rhombohedral BaCuZnIn (space group No. 160) / hybrid DFT (HSE06) / theoretical band gap: 0.00 eV
tetragonal LaInN (space group No. 129) / hybrid DFT (HSE06) / theoretical band gap: 0.00 eV
tetragonal La₄CuAl (space group No. 123) / DFT (PBEsol) / theoretical band gap: 0.00 eV
monoclinic Ba₂SeSI₂ (space group No. 5) / evGW@r2SCAN / theoretical band gap: 3.38 eV
tetragonal ZnSnSb₂ (zinc tin antimonide) (space group No. 122), -2% uniaxial strain parallel to [110] / SOGGA / theoretical band gap: 0.00 eV; vs measured: unstrained ZnSnSb2 (I-42d): band gap 0.4 eV
brookite TiO2 (space group Pbca) / hybrid DFT (HSE06) / theoretical band gap: 3.88 eV; vs measured: band gap 3.2 eV (brookite)
orthorhombic SbO₂At (space group No. 63), +2% (001) biaxial strain, out-of-plane dimension fixed / optB88-vdW (remark: doubtful: it relaxed to a cell whose proportions differ from the given one's by over 8%) / theoretical band gap: 0.00 eV
cubic GeSi₅N₈ (space group No. 216) / DFT (r2SCAN) / theoretical band gap: 4.12 eV
AgI (space group Cmme) / GW (G0W0 from HSE06) / theoretical band gap: 3.54 eV; vs measured: AgI (wurtzite, P63mc): band gap 2.8 eV (300 K)
LiOsF6 (space group R-3) / DFT-LDA (remark: doubtful: it relaxed to a cell whose proportions differ from the given one's by over 8%) / theoretical band gap: 0.72 eV
tetragonal Ba₂AuSb (space group No. 123), constrained to the Sr₂AuSb lattice / hybrid DFT (HSE06) / theoretical band gap: 0.00 eV
tetragonal K₂SrSiO₄ (space group No. 121) / SOGGA11 / theoretical band gap: 3.46 eV
ZrTi2AgN (space group P4/mmm), +2% uniaxial strain along [110] / hybrid DFT (HSE06) / theoretical band gap: 0.00 eV
LiAlS2O8 (space group C2/m) / DFT-LDA / theoretical band gap: 5.81 eV
cubic Ti₃N₄ (titanium(IV) nitride) (space group No. 220), constrained to the Zr₃N₄ lattice / GW (G0W0 from r2SCAN) / theoretical band gap: 1.04 eV; vs measured: unstrained Ti3N4 (phase not stated): optical gap 0.93 eV
rhombohedral RbCd₂BO₃Cl₂ (space group No. 155) / hybrid DFT (HSE06) / theoretical band gap: 4.11 eV